Computed values

compound & symmetry & theory & result & measured \\
\hline
SrPdIn$_2$Sn & #107 & DFT-HSE06 & calculated band gap 0.00 eV & - \\
Rb$_2$Na$_3$H$_5$ & #12 & r²SCAN with spin–orbit coupling & valence spin splitting 0.00 meV; valence spin splitting coefficient α 0.00 eV Å; conduction spin splitting 0.00 meV; conduction spin splitting coefficient α 0.00 eV Å & - \\
Ta$_2$Al$_3$ & #43 & DFT-r2SCAN & permittivity at 633 nm (ε1) 5.8; permittivity at 633 nm (ε2) 18 & - \\
HoOsB4 & Pbam & DFT-r2SCAN & states at Fermi level with spin-orbit coupling 0.14 per eV per atom & - \\
Sc$_5$Ru$_4$Cu & #123 & DFT-r2SCAN & mean Bader basin volume (Sc) 10.3 Å³; mean Bader basin volume (Ru) 23.0 Å³; mean Bader basin volume (Cu) 20.8 Å³ & - \\
PrTl$_3$ & #221 & DFT-r2SCAN & volume 28.0 Å³ per atom & volume 26.83 Å³/atom (diffraction) \\
ScRhSn & #189 & DFT-r2SCAN & nearest neighbours (Rh–Sn) 2.70 Å; nearest neighbours (Sc–Rh) 2.88 Å & - \\
La$_5$AgAl$_4$ & #123 & DFT-r2SCAN & interband ε2 (0.5 eV) 33; interband ε2 (0.75 eV) 35; interband ε2 (1 eV) 38; interband ε2 (1.25 eV) 44; interband ε2 (1.5 eV) 39; interband ε2 (2 eV) 21 & - \\
CeGdSe$_3$ & #62 & r²SCAN+rVV10 & magnetic moment 0.20 μB per atom & - \\
SrMg$_2$Rh & #63 & DFT-r2SCAN & mean Bader basin volume (Sr) 22.1 Å³; mean Bader basin volume (Mg) 13.5 Å³; mean Bader basin volume (Rh) 48.8 Å³ & - \\
CaTa$_2$Al$_4$ & #139 & DFT-r2SCAN & unscreened plasma energy of free electrons 4.09 eV; least unscreened plasma energy over polarisations 3.63 eV; lowest plasmon 16.62 eV; sunlight absorbed by an opaque piece 44 %; daylight through a 10 nm film 27 %; width of hyperbolic range 0.00 eV & - \\
GaSnS$_2$ & #140 & DFT-r2SCAN & electrons per atom (filled shells, Ga 4s) 1.0; band centre from the Fermi level (filled shells, Ga 4s) -9.44 eV; electrons per atom (filled shells, Ga 4p) 1.6; electrons per atom (filled shells, Sn 5s) 1.8; band centre from the Fermi level (filled shells, Sn 5s) -7.25 eV; electrons per atom (filled shells, Sn 5p) 1.9 & - \\